Calculated properties

HISS predicts that CrB-type yttrium monosilicide has a volume of 21 Å³ per atom.

r2SCAN+D3(BJ) predicts that Bi2Se3 (C2/m) has a volume of 29 Å³ per atom. In experiments on Bi2Se3 (R-3m), the volume is 28.38 Å³/atom (diffraction).

PET-OMAD-S (machine-learned potential) gives AlGa2B2P5 (R3m) a volume of 17 Å³ per atom.

PET-MAD-S 1.6 (machine-learned potential) gives ZrKF5 (Immm) ((001)-plane biaxial strain: -0.5%) a volume of 20 Å³ per atom. Experimentally, unstrained ZrKF5 (P-1) has a volume of 13.64 Å³/atom (293 K, diffraction).

vdW-DF2 gives InCsS2 (R-3m) a volume of 30 Å³ per atom.

MACE-MPA-0+D3(BJ) (machine-learned potential) gives MgCa3O4 (Cmmm) (-0.8% axial strain in the [001] direction) a volume of 13 Å³ per atom.

r²SCAN predicts that RhLi2O2F (P-3m1) has a volume of 9 Å³ per atom.

WC predicts that cubic mercury telluride (F-43m) has a volume of 35 Å³ per atom. In the lab, HgTe (F-43m) shows a volume of 33.50 Å³/atom (diffraction).

r²SCAN gives ordered ZnS0.6Te0.4 (C2) a volume of 23 Å³ per atom.

HSE06 gives InSc6YN8 (Cmmm) a volume of 12 Å³ per atom.

HISS+SOC gives ZnCu2GeTe4 (I-4) a volume of 27 Å³ per atom.

optB88-vdW predicts that Al4Ni5Sc (P4/mmm) has a volume of 13 Å³ per atom.